| Formula | Space group | System | Theory | Calculated band gap [eV] | experimental value |
|---|---|---|---|---|---|
| orthorhombic Nb5Cr | Cmmm | -3.6% (010) biaxial strain | LDA (VWN) | 0.00 | - |
| trigonal Be3Zn3S5Se | P3m1 | +2% equibiaxial strain in (0001), other strain components zero | B1WC | 3.27 | - |
| rhombohedral In5NP2As2 | R3m | -1.6% (0001) biaxial strain | PBEsol | 0.00 | - |
| Mg3CdTe4 | P-43m | - | HSE06 | 2.71 | Mg3CdTe4 (alloy, F-43m): band gap = 2.8 eV (film) |
| tetragonal Be2Zn3S4Se | I-4m2 | - | GW (G0W0@r2SCAN) | 4.21 | - |
| rock-salt TiC | Fm-3m | - | LDA (VWN) | 0.00 | - |
| orthorhombic Ta5Al | Cmmm | - | optB88-vdW | 0.00 | - |
| tetragonal ordered Ba0.5Sr1.5Zn | P4mm | uniaxially strained by -1% along [001] | v2-sregTM | 0.00 | - |